1. SrZrO3 (strontium zirconium trioxide) (P2_1/m): DFT (r2SCAN) average distance from Zr to its 5 nearest neighbors 2.059 Å
2. ScNi2P2 (P-3m1): DFT (r2SCAN) atomic volume 14 Å³/atom
3. Ga2AlPAs2 (Imm2): optB88-vdW (remark: doubtful: it includes the strain energy of another functional's geometry) E_f -0.5 eV per atom
4. NbIn3 (I4/mmm): hybrid DFT (HSE06) E_f 0.0 eV per atom
5. ZnSiN2 (zinc silicon nitride) (R-3m), -0.5% [11-20] uniaxial strain: DFT (r2SCAN) lattice constant c 14.92 Å, mass density 5.906 g/cc, average nearest-neighbour interatomic distance 1.980 Å, shortest Si–neighbor distance in the first coordination shell 1.909 Å, largest Si–ligand distance in the first coordination shell 1.920 Å, average transverse strain 0.103 %
6. VW2N3 (P-62c): SCAN+rVV10 electronic density of states near the Fermi level (within about 0.4 eV) 0.517 states/eV per atom
7. Pt6AuSb (Fm-3m): vdW-DF-C09 atomic volume 16 Å³/atom
8. NbW2C2 (R-3m): hybrid DFT (HSE06) bulk modulus 342 GPa
9. ordered Mg0.4Zn0.6Se (I-4m2): r2SCAN+D4 orientationally averaged effective hole mass (harmonic average) 0.398 m_0
10. Fr2AgCl5 (P4/mmm): DFT-PBEsol bulk modulus 12 GPa
11. La4Cu3Ge (Pmm2), +1.6% biaxial strain in the (001) plane: PET-MAD-S 1.6 (machine-learned potential) minimum optical phonon frequency ω_min at the Γ point (imaginary modes negative) 42.40 cm-1
12. ordered Mg0.4Cd0.6S (R3m), 0.5 GPa: DFT (r2SCAN) ΔV/V -0.808 %
13. SrCaAg2Cu2Si4 (C222): RPA@r2SCAN mixing energy relative to SrAgCuSi2 and CaAgCuSi2 in the I-4m2 structure 2.255 meV per atom
14. V4WRu (P4/mmm): MACE-MPA-0 (machine-learned potential) bulk modulus 266 GPa
15. Al2InGa2As5 (Cm): hybrid DFT (HSE06) electron band mass 0.09 m_0
16. HfSc3In4 (I4/mmm): SevenNet-l3i5 (machine-learned potential) E_f -0.4 eV per atom
17. Ca3AuN (Pm-3m), -2.4% [001] uniaxial strain: hybrid DFT (HSE06) electronic density of states near the Fermi level (within about 0.2 eV) 0.434 states/eV per atom, E_strained − E_unstrained 4.040 meV per atom, applied uniaxial stress (σ > 0 for tension) -2.525 GPa
18. MgScCo3Ni (R3m): DFT (LDA) (remark: doubtful: it includes the strain energy of another functional's geometry) E_f -0.3 eV per atom
19. GdInO3 (gadolinium indate) (R-3c): MACE-MPA-0 (machine-learned potential) atomic volume 14 Å³/atom [measured: GdInO3 (P63cm): volume 14.27 Å³/atom (273 K, diffraction)]
20. SnZrCl6 (R-3), -0.8% uniaxial strain along [0001]: DFT (LDA) (remark: without LO-TO splitting) top zone-centre optical mode 332 cm-1
21. InAl3P4 (Pmm2): hybrid DFT (HSE06) theoretical bandgap energy 2.2 eV
22. Ag3In2GaO6 (C2/m): DFT (LDA) atomic volume 13 Å³/atom
23. SrYCuSe3 (Cmcm): PET-OMat-S (machine-learned potential) minimum optical phonon frequency ω_min at the Γ point (imaginary modes negative) 49.16 cm-1
24. Sr2P (I4_1/amd): r2SCAN+SOC theoretical bandgap energy 0.0 eV